1. rhombohedral V₂MoP₃ (No. 155): rMS-RPBEl density of states within about 0.4 eV of the Fermi level 0.491 states/eV per atom, energy of mixing from MoP and VP in the P-6m2 structure -12.21 meV/atom
2. rhombohedral RbKCl₂ (No. 166): r²SCAN volume 33.5 Å³/atom
3. trigonal zinc monoselenide (No. 156), +3% biaxial strain parallel to (0001): GGA-PBEsol (remark: doubtful) mean electronic relative permittivity 7.491, long-wavelength refractive index (mean over directions) 2.737; vs measured: unstrained ZnSe (F-43m): refractive index = 2.4 (mean value); unstrained ZnSe (phase not stated): electronic permittivity = 5.9 (optical dielectric constant)
4. trigonal VWP₂ (No. 164): r²SCAN-L density of states within about 0.2 eV of the Fermi level 0.476 states/eV per atom, mean Fermi velocity 3.843 10⁵ m/s
5. Li4AuNI2 (Immm): MS0 mean electron effective mass 0.23 m_e
6. tetragonal AgAl₄Si (No. 123): AM05 volume 18.1 Å³/atom
7. rhombohedral CaLuS₂ (No. 166): HSE calculated band gap 0.00 eV
8. rhombohedral Ge₃S₅Se (No. 146): LDA volume 19.3 Å³/atom
9. MgGa3 (Pm-3m): GGA-PBEsol density of states within about 0.2 eV of the Fermi level 0.351 states/eV per atom, mean Fermi velocity 12.54 10⁵ m/s, shear modulus (Hill average) 14.41 GPa, Young's modulus (Hill average) 39.96 GPa, elastic constant C11 76.82 GPa, elastic constant C12 50.06 GPa
10. Mg3VO4 (Cmmm): GGA-PBEsol (remark: not the ground state) bulk modulus 148 GPa
11. tetragonal CuIn₅S₄Se₄ (No. 111): GGA-PBEsol bulk modulus 32 GPa
12. Mg4CuGa (I422), +3% biaxial strain in the (100) plane: PET-MAD-S 1.6 (machine-learned potential) (remark: without LO-TO splitting) highest zone-center phonon frequency 268 cm-1
13. ZrTe2 (R-3m): rVV10 density of states within about 0.2 eV of the Fermi level 0.302 states/eV per atom, mean Fermi velocity 4.516 10⁵ m/s
14. rhombohedral CaAg₂Ge (No. 166): PET-OMAD-S (machine-learned potential) bulk modulus 48 GPa
15. trigonal SrLaPt₂Zn₂ (No. 164): BEEF-vdW volume 24.0 Å³/atom
16. trigonal KYSe₂ (No. 164): HSE calculated smallest direct gap 3.505 eV
17. L21 MnRh₂Ge: GGA-PBEsol net magnetic moment 1.16 μB/atom; vs measured: saturation moment per atom = 1.07 μB (L21, spontaneous magnetisation at 4.2 or 5 K)
18. WTaNbMo3 (Cmm2): PET-MAD-S 1.6 (machine-learned potential) bulk modulus 174 GPa
19. orthorhombic Ba₂CuO₃ (No. 71), -0.75% biaxial strain parallel to (001): MACE-MPA-0 (machine-learned potential) volume 17.3 Å³/atom
20. tetragonal Al₃AsSb₂ (No. 119), +3% [001] uniaxial strain: r²SCAN mean transverse strain -0.917 %
21. tetragonal MgB₂GeN₄ (No. 121), at p = 16 GPa: PBEsol+D3(BJ)-ATM volume 7.9 Å³/atom
22. tetragonal MgNiO₂ (No. 141): GGA-PBEsol (remark: not the ground state) lowest optical phonon at the zone centre (negative if imaginary) 186.8 cm⁻¹
23. hexagonal YFBr₂ (No. 194): LDA volume 22.2 Å³/atom
24. hexagonal TiPdS₂ (No. 187): GGA-PBEsol density of states within about 0.2 eV of the Fermi level 0.740 states/eV per atom, mean Fermi velocity 2.912 10⁵ m/s, shear modulus (Hill average) 35.95 GPa, Young's modulus (Hill average) 96.58 GPa, elastic constant C11 124.7 GPa, elastic constant C12 51.40 GPa
25. trigonal AlBPSb (No. 156): GGA-PBEsol (remark: without LO-TO splitting) highest zone-center phonon frequency 659 cm-1
26. triclinic Ba₂IrBiO₆ (No. 2): optB86b-vdW density of states within about 0.2 eV of the Fermi level 0.474 states/eV per atom, spin polarisation near the Fermi level -70.69 %, largest spin moment on one atom 1.093 μB
27. GaTaO4 (Pnc2): r²SCAN calculated band gap 3.98 eV; vs measured: GaTaO4 (P2/c): band gap = 4.61 eV (powder, diffuse reflectance)
28. cubic polonium(IV) oxide (No. 225), +1% biaxial strain parallel to (001): HSE calculated band gap 2.47 eV
29. Cu2InSb2 (P-3m1): GGA-PBEsol elastic constant C33 101.1 GPa, elastic constant C44 38.96 GPa, Drude plasma energy (mean over directions) 6.211 eV, Drude plasma energy (in the basal plane) 6.564 eV, Drude plasma energy (along c) 5.435 eV, resistivity times mean free path, ρλ (mean over directions) 12.93 10⁻¹⁶ Ω m²
30. aluminium arsenide, +1.5% biaxial strain parallel to (110): GGA-PBEsol volume 23.4 Å³/atom; vs measured: unstrained AlAs (F-43m): volume = 22.67 Å³/atom (diffraction)
31. rhombohedral Ga₄AlBN₆ (No. 146), -1% [0001] uniaxial strain: r²SCAN volume 10.1 Å³/atom
32. monoclinic Ga₃AlPSb₃ (No. 8): mBEEF (remark: doubtful) mean electron effective mass 0.19 m_e